[r2SCAN+D4] In3Al2P5 (Cm), (010) surface, 4.0 Å film: electron affinity = 3.6 eV
[r2SCAN] hexagonal IrBa₃C₃N₃ (P6₃/m), (0001) surface, d_slab = 11.4 Å: electron affinity = 1.6 eV
[r2SCAN] BaSrSbI (R3m), (11-20) surface, 9.8 Å film: electron affinity = 2.2 eV
[HSE06] monoclinic BiInS₂ (C2/m), (010) surface, d_slab = 3.7 Å: electron affinity = 4.5 eV
[LDA] rhombohedral HfS₂ (R-3m), two-dimensional (2D) nanosheet, 2-layer: electron affinity = 5.6 eV
[HSE12] Pb2CdSnSe4 (R3m), (11-20) surface, 4.2 Å film: electron affinity = 3.0 eV
[HSE06] InGaSTe, neutral Te-on-S antisite in a sheet, 36-atom cell (remark: doubtful): electron affinity = 4.0 eV
[rev-vdW-DF2] TiBr2 (C2/m), sheet, 3 layers: electron affinity = 4.3 eV
[r2SCAN] Ba2Si (Pnma), (001) surface, 10.0 Å film: electron affinity = 1.7 eV
[TM] orthorhombic ordered Cd₀.₂Hg₀.₈Se₀.₂Te₀.₈ (Imm2), (010) surface, d_slab = 6.8 Å: electron affinity = 4.3 eV
[HSE06] Pb5STe4 (R-3m), (11-20) surface, 4.5 Å film: electron affinity = 3.3 eV
[MGGAC] monoclinic ZnSnGe₂O₆ (C2/c), (010) surface, d_slab = 10.2 Å: electron affinity = 4.0 eV
[r2SCAN+D3(BJ)] monoclinic PtS₂Cl₂ (C2/m), two-dimensional (2D) nanosheet, 4-layer: electron affinity = 6.2 eV
[rev-vdW-DF2] monoclinic ordered MoSe₀.₅S₁.₅ (Pm), two-dimensional (2D) nanosheet, 2-layer (remark: doubtful): electron affinity = 4.8 eV
[r2SCAN+D4] monoclinic UB₂O₆ (C2), two-dimensional (2D) nanosheet, number of layers: 1: electron affinity = 5.4 eV
[r2SCAN+D3(BJ)] MgCdZnSe3 (Imm2), (010) surface, 4.2 Å film: electron affinity = 3.5 eV
[PBE0@PBE] orthorhombic ordered GeS₀.₅Se₀.₅ (Pmc2₁), two-dimensional (2D) nanosheet, number of layers: 1: electron affinity = 2.8 eV
[r2SCAN] orthorhombic AgSbS (Pnma), (100) surface, d_slab = 12.3 Å: electron affinity = 4.3 eV
[r2SCAN] Sc2Se3 (Fddd), (010) surface, 10.7 Å film: electron affinity = 4.4 eV
[HSE06] Bi2SSeI2, Te substituting for I (site 2 of 2) in a sheet, 1 in 12 (remark: doubtful): electron affinity = 5.9 eV
[HSE06] MgZn4S3Te2 (R3m), (11-20) surface, 8.0 Å film: electron affinity = 3.2 eV
[r2SCAN] orthorhombic K₅H₄F (Immm), (100) surface, d_slab = 7.8 Å: electron affinity = 0.5 eV
[r2SCAN] monoclinic ZrMnSrN₃ (P2₁/m), (110) surface, d_slab = 9.0 Å (remark: doubtful): electron affinity = 2.7 eV
[r2SCAN] tetragonal SnS (I4/m), (100) surface, d_slab = 11.1 Å: electron affinity = 3.8 eV; vs lab value: SnS (orthorhombic (GeS-type, Pnma)): electron affinity 3.78 eV ((100) face, photoemission plus optical absorption)